Calculated properties

DFT (PBEsol) run on half-Heusler TaFeSb (F-43m) finished: elastic constant C44 = 80.90 GPa, Poisson's ratio (Hill average) = 0.287, longitudinal speed of sound in a polycrystal = 5.243 km/s, transverse speed of sound in a polycrystal = 2.865 km/s, elastic Debye temperature = 369.8 K
DFT (PBEsol) run on hexagonal WSi₂ finished: elastic constant C44 = 144.3 GPa, Poisson's ratio (Hill average) = 0.227, longitudinal speed of sound in a polycrystal = 6.689 km/s, transverse speed of sound in a polycrystal = 3.978 km/s, elastic Debye temperature = 552.6 K; vs lab value: WSi2 (I4/mmm): Poisson's ratio = 0.14, Debye temperature = 625 K (single crystal, from elastic constants, from pulse-echo elastic constants at room temperature)
PET-OMAD-S (machine-learned potential) run on NbP (P6₃/mmc) (remark: doubtful: it relaxed to a cell whose proportions differ from the given one's by over 8%) finished: elastic constant C44 = 76.86 GPa, Poisson's ratio (Hill average) = 0.376, longitudinal speed of sound in a polycrystal = 5.875 km/s, transverse speed of sound in a polycrystal = 2.621 km/s, elastic Debye temperature = 350.8 K
PET-OMat-S (machine-learned potential) run on VZr₂CN₂ (P3m1) finished: elastic constant C44 = 159.7 GPa, Poisson's ratio (Hill average) = 0.248, longitudinal speed of sound in a polycrystal = 8.045 km/s, transverse speed of sound in a polycrystal = 4.659 km/s, elastic Debye temperature = 687.3 K
PET-OMat-S (machine-learned potential) run on SnGe4Se5 (R3m) finished: elastic constant C44 = 26.06 GPa, Poisson's ratio (Hill average) = 0.248, longitudinal speed of sound in a polycrystal = 3.322 km/s, transverse speed of sound in a polycrystal = 1.922 km/s, elastic Debye temperature = 217.9 K
SevenNet-0 (machine-learned potential) run on ordered Hg₀.₂₅Cd₀.₇₅S₀.₇₅Se₀.₂₅ (P3m1) finished: elastic constant C44 = 11.15 GPa, Poisson's ratio (Hill average) = 0.374, longitudinal speed of sound in a polycrystal = 3.487 km/s, transverse speed of sound in a polycrystal = 1.563 km/s, elastic Debye temperature = 174.3 K
SevenNet-l3i5 (machine-learned potential) run on InGa₂PAs₂ (P3m1) finished: elastic constant C44 = 26.68 GPa, Poisson's ratio (Hill average) = 0.278, Vickers hardness (empirical estimate) = 4.475 GPa, longitudinal speed of sound in a polycrystal = 4.435 km/s, transverse speed of sound in a polycrystal = 2.459 km/s, elastic Debye temperature = 280.5 K
PET-OMat-S (machine-learned potential) run on KNaGe7 (P3m1) finished: elastic constant C44 = 13.07 GPa
MACE-MPA-0+D3(BJ) (machine-learned potential) run on Hg3Zn3SeTe5 (P3m1) finished: elastic constant C44 = 12.93 GPa, Poisson's ratio (Hill average) = 0.355, longitudinal speed of sound in a polycrystal = 3.133 km/s, transverse speed of sound in a polycrystal = 1.486 km/s, elastic Debye temperature = 158.7 K
DFT-LDA run on half-Heusler ScPdSb (F-43m) finished: elastic constant C44 = 62.85 GPa, Poisson's ratio (Hill average) = 0.306, longitudinal speed of sound in a polycrystal = 5.067 km/s, transverse speed of sound in a polycrystal = 2.680 km/s, elastic Debye temperature = 327.1 K
SevenNet-l3i5 (machine-learned potential) run on ordered CuIn₀.₅Al₀.₅O₂ (P-3m1) finished: elastic constant C44 = 27.78 GPa
DFT (PBE) run on bcc W finished: elastic constant C44 = 143.4 GPa; vs lab value: C44 = 151.5 GPa (single crystal)
DFT (r2SCAN) run on face-centered cubic Au finished: elastic constant C44 = 29.86 GPa, Poisson's ratio (Hill average) = 0.436, longitudinal speed of sound in a polycrystal = 3.151 km/s, transverse speed of sound in a polycrystal = 1.064 km/s, elastic Debye temperature = 138.0 K; vs lab value: C44 = 41.5 GPa (fcc, single crystal, 298 K), Poisson's ratio = 0.44 (293 K), longitudinal speed of sound = 3.25 km/s (polycrystal), transverse speed of sound = 1200 m/s (293 K, hard drawn), Debye temperature = 165 K (low-temperature value)
DFT (r2SCAN) run on K (Im-3m) finished: elastic constant C44 = 2.68 GPa, Poisson's ratio (Hill average) = 0.335; vs lab value: C44 = 1.9 GPa (300 K), Poisson's ratio = 0.35 (bcc)
DFT (PBEsol) run on wurtzite InN (P63mc) (remark: doubtful) finished: elastic constant C44 = 47.02 GPa, Poisson's ratio (Hill average) = 0.327, Vickers hardness (empirical estimate) = 7.995 GPa, longitudinal speed of sound in a polycrystal = 5.464 km/s, transverse speed of sound in a polycrystal = 2.768 km/s, elastic Debye temperature = 370.7 K; vs lab value: nanoindentation hardness = 8.8 GPa (295 K, nanoindentation on the basal faces), Debye temperature = 674 K (300 K); InN (P63mc): C44 = 55 GPa (film, grazing-incidence inelastic x-ray scattering)
SevenNet-l3i5 (machine-learned potential) run on Hg₆SSe₅ (R3) finished: elastic constant C44 = 10.56 GPa, Poisson's ratio (Hill average) = 0.375, longitudinal speed of sound in a polycrystal = 2.804 km/s, transverse speed of sound in a polycrystal = 1.256 km/s, elastic Debye temperature = 135.4 K